First-principles data

With DFT-LDA, we obtain for CsMnI3 (P63/mmc) (+3.6% shear strain between [1-100] and [0001]) a computed direct band gap of 1.150 eV.

With HSEsol, we obtain for YNbO4 (yttrium orthoniobate) (P-4m2) a computed direct band gap of 3.251 eV. As measured, YNbO4 (C2/c) has an optical gap of 4.3 eV (luminescence excitation spectrum).

With PBE0@PBE, we obtain for 1T-stannic selenide (P-3m1) a computed direct band gap of 2.070 eV. Experiment gives it a smallest direct gap of 1.62 eV (optical measurement).

Calculations on MoSTe (R3m) (+2.4% biaxial strain in the (0001) plane) with vdW-DF-cx yield a computed direct band gap of 1.222 eV.